| crystal | space group | case | method | remark | result | observed |
|---|---|---|---|---|---|---|
| ZnLa2 | C2/c | - | optB88-vdW | doubtful: it includes the strain energy of another functional's geometry | formation enthalpy -0.1 eV per atom | - |
| CdInPS | No. 160 | -1.2% axial strain in the [0001] direction | DFT (PBEsol) | - | energy difference ΔE with respect to the unstrained lattice 1.201 meV atom⁻¹; uniaxial stress (tension positive) -1.059 GPa | - |
| La2InSbTe6 | Cm | - | r2SCAN+D3(BJ)-ATM | - | formation enthalpy -1.0 eV per atom | - |
| Ba$_5$CaGa$_2$O$_2$ | No. 139 | - | r2SCAN meta-GGA | - | formation enthalpy -1.3 eV per atom | - |
| Ge$_5$Si$_3$ | No. 6 | - | r2SCAN meta-GGA | - | volume 22 Å³/atom | - |
| CdMgO$_2$ | No. 160 | P = 8 GPa | PBEsol0 | - | calculated E$_g$ 2.9 eV | - |
| Cl$_4$H$_2$KTl | No. 97 | - | MS1 | - | volume 25 Å³/atom | - |
| Mo$_3$Nb$_4$Ru | No. 123 | - | PET-MAD-S 1.6 (machine-learned potential) | - | bulk modulus B 165 GPa | - |
| Co$_2$GaY$_3$ | No. 123 | - | DFT (PBEsol) | - | lowest Γ-point phonon frequency excluding acoustic modes (imaginary reported as negative) 66.18 cm^-1 | - |
| IrRh | No. 187 | - | DFT (PBEsol) | - | D(E) averaged from about 0.2 eV below to about 0.2 eV above E$_F$ 1.385 states/eV per atom; average v$_F$ 4.341 10⁵ m/s; free-carrier plasma energy averaged over all directions 8.263 eV; ħω_p,ab 7.922 eV; bare c-axis plasma frequency ω$_p$,c 8.905 eV; ⟨ρλ⟩ (orientational average) 4.047 10⁻¹⁶ Ω m² | - |
| ZrPt5Sb | P4/mmm | - | r2SCAN meta-GGA | - | formation enthalpy -0.8 eV per atom | - |
| alpha-cristobalite silica | No. 92 | (110) biaxial strain, ε = -1% | HSE06 hybrid DFT | - | calculated E$_g$ 7.4 eV | unstrained SiO2 (amorphous, fused silica): band gap 9.0 eV (298 K) |
| BrI$_3$Sn | No. 4 | P = 4 GPa | rVV10 | - | lattice parameter along the a axis 6.665 angstrom; cell parameter along the b axis 6.554 angstrom; unit cell dimension c 7.952 angstrom; mass density 5.540 g/cm3; average nearest-neighbor distance 2.629 angstrom; smallest first-neighbour distance of bromine 2.506 angstrom | - |
| monoclinic indium monoselenide | - | applied [010]–[100] shear of +2.25% | rev-vdW-DF2 | - | energy difference ΔE with respect to the unstrained lattice 0.952 meV atom⁻¹; shear stress 0.503 GPa | - |
| eta-AuSn$_4$ | No. 68 | (001) biaxial strain, ε = -0.8% | r2SCAN meta-GGA | - | volume 25 Å³/atom | unstrained AuSn4 (Aea2): volume 24.84 Å³/atom (diffraction) |
| Cd$_3$MgS$_4$ | No. 215 | - | MACE-MPA-0 (machine-learned potential) | - | formation enthalpy -0.8 eV per atom | - |
| GaInN$_2$Sc$_4$ | No. 187 | - | DFT (PBEsol) | - | volume 16 Å³/atom | - |
| SrMg2TeO6 | R-3 | at 5 GPa | mTASK | - | calculated E$_g$^dir 5.863 eV | - |
| AlCdPt$_2$ | No. 123 | - | r2SCAN meta-GGA | - | bulk resistivity at room temperature 5 μΩ·cm | - |
| laitakarite (Bi$_4$Se$_3$) | - | (0001) biaxial strain, ε = +1% | SevenNet-0+D3(BJ) (machine-learned potential) | - | volume 30 Å³/atom | unstrained Bi4Se3 (R-3m): volume 30.08 Å³/atom (diffraction) |
| Nb2BAs | P63/mmc | - | DFT (PBEsol) | - | bulk resistivity at room temperature 26 μΩ·cm | - |
| Cu$_2$In$_2$Sb | No. 164 | - | r2SCAN meta-GGA | - | formation enthalpy 0.1 eV per atom | - |
| Cd$_2$Se$_2$SnTe$_2$ | No. 3 | P = 6 GPa | B1WC | - | calculated E$_g$^dir 0.921 eV | - |
| Cd$_2$HgTe$_4$Zn | No. 8 | - | M11 | - | calculated E$_g$ 5.3 eV | - |
| sodium hexafluorohafnate (Na$_2$HfF$_6$) | No. 189 | - | r2SCAN+D3(BJ)-ATM | - | formation enthalpy -3.7 eV per atom | - |
| Ge$_3$Pt$_4$SiTi$_4$ | No. 25 | - | r2SCAN+rVV10 | doubtful: it includes the strain energy of another functional's geometry | formation enthalpy -1.0 eV per atom | - |
| HgIn2Se2Te2 | C2 | - | DFT-LDA | - | volume 31 Å³/atom | - |
| AlHfNiPd | No. 186 | - | HSE12s | - | volume 16 Å³/atom | - |
| thallium tungstate (Tl$_2$WO$_4$) | No. 121 | - | MACE-MPA-0 (machine-learned potential) | - | volume 28 Å³/atom | - |
| Sr4O2SBr2 | C2/m | - | evGW0@r2SCAN | - | calculated E$_g$ 4.1 eV | - |
| Ag$_2$LaSb$_2$Sr | No. 164 | - | r2SCAN+SOC | - | calculated E$_g$ 0.0 eV | - |
| Zn3HgS3Te | Pmm2 | on the lattice of Cd3HgS3Te | PET-MAD-S 1.6 (machine-learned potential) | - | lowest Γ-point phonon frequency excluding acoustic modes (imaginary reported as negative) 13.14 cm^-1 | - |